Simulation summary

compound	symmetry	case	theory	remark	result	measured
ilmenite NaSbO3	R-3	-	r²SCAN	-	shear modulus of elasticity 42 GPa; tensile modulus 108 GPa	-
Li2VMo3N6	Cm	double counting: following, bands: r2scan, kelvin: 600	r2SCAN+DMFT at 600 K	-	relative DMFT spectral weight of the magnetic ions at the poorer gap edge (taken as 0 for no gap or a gap set by a wide band) 0.00 %	-
In2CrO3	P-3	-	r2SCAN+U	the magnetic order is undecided	net spin moment 0.00 μ_B/atom	-
lanthanum nickel manganite	R-3	-	r2SCAN+U	-	largest atomic magnetic moment 2.61 μB; magnetisation μ0M 0.16 T; lowest energy among non-FM spin configurations, referenced to FM -45.4 meV per magnetic atom	La2NiMnO6 (P21/c): saturation moment per atom = 0.42 μB (polycrystal, magnetization at 5 K); La2NiMnO6 (double perovskite): ordered moment = 3 μB (ceramic, for Mn, neutron diffraction)
Y4TiSb5	P-3m1	-	r2SCAN+rVV10	-	D_calc 6.01 g/cm3; energy above the lowest-energy combination of other phases 21 meV per atom; E_coh 4.85 eV atom⁻¹; density of states at the Fermi level 0.21 per eV per atom	-
Mn3CoGe2 (0001)	P-6m2	-	r²SCAN	-	surface energy γ 1.14 J/m^2	-
Fe3Ge	P63/mmc	-	r²SCAN	-	bulk modulus B 158 GPa	-
La2NbAg	P2/c	-	r²SCAN	-	D_calc 6.98 g/cm3; energy above the lowest-energy combination of other phases 80 meV per atom; E_coh 4.35 eV atom⁻¹; density of states at the Fermi level 1.00 per eV per atom	-
KHgSn (211)	C2/m	-	r2SCAN+rVV10	-	surface energy γ 0.45 J/m^2	-
Sc3TiMnP5	R-3m	-	r2SCAN+rVV10	the magnetic order is undecided	largest atomic magnetic moment 3.59 μB; magnetisation μ0M 0.10 T; absolute DOS spin polarization at EF 2 %; lowest energy among non-FM spin configurations, referenced to FM -1 meV per magnetic atom	-
Be4AlC2N	P63mc	-	r2SCAN+rVV10	-	net spin moment 0.00 μ_B/atom	-
Ta3Al3Bi4	Cm	-	r2SCAN+rVV10	-	volume per atom 24.1 Å^3/atom	-
B20 TcSi	-	-	the RPA on formation and cohesion (on r2SCAN's orbitals)	-	RPA energy of formation ΔEf -0.47 eV atom⁻¹; cohesive energy in the random-phase approximation 6.17 eV atom⁻¹	-
Sr2CrOsO6	I4/m	-	r2SCAN+U	-	volume per atom 11.9 Å^3/atom	-
orthorhombic Li2NiO2	-	-	r2SCAN+U	-	volume per atom 9.2 Å^3/atom	volume = 9.39 Å³/atom (diffraction)
bismuth disulfide	C2/m	-	G0W0@r2SCAN (with r2SCAN's spin-orbit coupling added)	-	computed minimum direct band gap (G0W0+SOC) 1.34 eV; computed difference between the direct and fundamental band gaps (G0W0+SOC) 0.07 eV	-
Pd2C	P-31m	-	r²SCAN	-	net spin moment 0.00 μ_B/atom	-
Cs2BaFe12O20	Fm-3	-	r2SCAN+U	-	ΔHf -1.72 eV atom⁻¹	-
NiPtSi2	P21/m	-	r²SCAN	-	bulk modulus B 188 GPa	-
Fe3Rh4Cd	Im-3m	-	r²SCAN	-	bulk modulus B 198 GPa	-
In2VAsSe6	P-1	-	r2SCAN+rVV10	-	volume per atom 23.9 Å^3/atom	-
ordered HfNbMn3Ga0.5Al0.5	R3m	-	r²SCAN	-	net spin moment 0.01 μ_B/atom	-
FeNi2Cu	P4/mmm	-	r²SCAN	-	bulk modulus B 195 GPa	-
TaCoSi2	Cmce	-	r²SCAN	-	volume per atom 12.8 Å^3/atom	-
Cr2Ru2O11	R32	-	r2SCAN+U+rVV10	-	bulk modulus B 34 GPa	-
MnSnO4	P2/c	-	r2SCAN+U+rVV10	-	D_calc 6.33 g/cm3	-
YZnAsO	R-3m	-	r2SCAN+rVV10	-	volume per atom 17.2 Å^3/atom	-
MgSnSb2	P-42c	-	r2SCAN+rVV10	-	ΔHf -0.18 eV atom⁻¹	-
SrRu2As2	I4/mmm	-	r²SCAN	-	bulk modulus B 84 GPa	-
AlTiSe3	P212121	-	r2SCAN+U+rVV10	-	volume per atom 22.6 Å^3/atom	-
Mn2Pd3S6	R-3m	-	r²SCAN	-	D_calc 4.40 g/cm3; energy above the lowest-energy combination of other phases 50 meV per atom; E_coh 3.94 eV atom⁻¹; density of states at the Fermi level 0.17 per eV per atom	-
Cr7Ge	P4/mmm	-	r²SCAN	-	net spin moment 0.25 μ_B/atom	-